Compound  Space group  System  observed  Theory  Result
rutile GeO<sub>2</sub>  P4<sub>2</sub>/mnm  temperature: 300, grain: 20  GeO2 (P42/mnm): thermal conductivity = 52.9 W/(m K) (film, 1100 nm, along c, 300 K, time-domain thermoreflectance)  PBEsol  lattice thermal conductivity in its best direction at 300 K by the Boltzmann equation in PBEsol 55.28 W/(m K); mean lattice thermal conductivity with one isotope of each element at 300 K by the Boltzmann equation in PBEsol 43.31 W/(m K); share of the heat-carrying phonons' scattering that is by four-phonon collisions at 300 K by the Boltzmann equation in PBEsol 3.3 %; free path beyond which half of the heat is carried at 300 K by the Boltzmann equation in PBEsol 56.1 nm; lattice thermal conductivity along a at 300 K by the Boltzmann equation in PBEsol 33.99 W/(m K); lattice thermal conductivity along b at 300 K by the Boltzmann equation in PBEsol 33.99 W/(m K)
TeO<sub>2</sub>  P4<sub>1</sub>2<sub>1</sub>2  -  optical gap = 3.69 eV (from a Tauc plot for an indirect gap, at room temperature, by diffuse reflectance, on a powder)  HSE06  computed band gap 4.66 eV
Ra<sub>7</sub>ThB<sub>6</sub>O<sub>18</sub>  R-3  -  -  r2SCAN  formation energy -3.02 eV/atom
SnHfS<sub>3</sub>  Pnma  -  density = 5.578 g/cm³ (orthorhombic, calculated from X-ray cell)  HSE06+D3  computed least direct gap 1.41 eV; computed band gap with spin-orbit coupling 1.41 eV; density 5.82 g/cm³; energy above competing phases -6 meV/atom
(111) BeMnB<sub>3</sub> surface  P2/m  spin polarization neglected  -  PBEsol  surface energy 2.82 J/m2
rhombohedral As<sub>2</sub>Te<sub>3</sub>  -  temperature: 300, bands: hse06, carriers: holes, doping: 19  -  perturbation theory (r2SCAN)  electronic permittivity, as AMSET was given it 49.4
Ni<sub>5</sub>CaO<sub>10</sub>  C2/m  -  -  r2SCAN  bulk modulus 91 GPa
AuBa<sub>2</sub>P  Cmcm  -  -  r2SCAN+rVV10  lattice thermal conductivity in its best direction at 300 K by the Boltzmann equation in r2SCAN 0.78 W/(m K)
Al<sub>2</sub>GeSiTe<sub>2</sub>  R3m  -  -  HSE06 with spin-orbit coupling where it matters, over all directions  electron effective mass 0.58 m_e
coesite (SiO2)  C2/c  -  SiO2 (amorphous, fused quartz glass): thermal conductivity = 1.4 W/(m K)  Boltzmann equation in r2SCAN  share of the lattice thermal conductivity that is tunnelling between modes at 300 K by the Boltzmann equation in r2SCAN 6.70 %; ratio of the lattice thermal conductivity in r2SCAN at 300 K in the best direction to that in the worst 1.7; lattice thermal conductivity in r2SCAN at 300 K in the worst direction 6.96 W/(m K); mean width of the phonons, as a share of their frequency, in r2SCAN at 300 K 1.2 %; mean lattice thermal conductivity at 300 K by the Boltzmann equation in r2SCAN 9.04 W/(m K)
(101) PdSiS<sub>3</sub> surface  C2/m  -  -  r2SCAN+rVV10  surface energy 0.19 J/m2
Fr2Rb2Se  R-3m  -  -  linear response in PBEsol  electron-phonon coupling λ 0.26
ZrCuZn2  Fm-3m  -  -  r2SCAN  density 7.78 g/cm³; energy above competing phases 110 meV/atom; cohesive energy 3.31 eV/atom; states at Fermi level 0.38 per eV per atom
BeAl3As3Te  R3m  temperature: 300  -  r2SCAN  lattice thermal conductivity along c at 300 K by the Boltzmann equation in r2SCAN 40.17 W/(m K)
Sc<sub>6</sub>NiMgO<sub>12</sub>  R-3  -  -  r2SCAN  computed band gap 1.98 eV
TiPb<sub>2</sub>GeO<sub>6</sub>  P4mm  -  -  HSE06  computed least direct gap 2.95 eV; density 7.88 g/cm³; energy above competing phases 99 meV/atom
(110) Fe<sub>12</sub>Y<sub>11</sub>C<sub>18</sub> surface  I-43m  -  -  r2SCAN  work function 3.12 eV
SnSc<sub>4</sub>Sb<sub>3</sub>  Pm-3m  -  -  r2SCAN  density 5.40 g/cm³; energy above competing phases 68 meV/atom; cohesive energy 4.30 eV/atom; states at Fermi level 0.28 per eV per atom
(100) NdOF surface  Pnma  -  -  r2SCAN+rVV10  surface energy 1.10 J/m2
CrTiO2N  Cc  -  -  PBEsol  largest atomic moment 1.90 μB; magnetisation 0.00 T; lead of parallel spins over the best other order -74 meV per magnetic atom
(21-31) Zr<sub>3</sub>GaSc<sub>3</sub>O<sub>12</sub> surface  R3  -  -  r2SCAN  surface energy 1.09 J/m2
BeZn<sub>2</sub>Se<sub>3</sub>  Cmc2<sub>1</sub>  carriers: electrons  -  a model fitted to full electron-phonon transport (PBEsol, on bands fitted to HSE06's)  best power factor with electrons, as a mean over directions, by a model fitted to full matrix elements 5.8 μW/(cm K²)
CdAl2SiN4  Cmc21  -  -  r2SCAN+rVV10  shear modulus 105 GPa; Young's modulus 267 GPa
CaBeO2  P3121  (10-10) surface  -  r2SCAN  surface energy 1.45 J/m2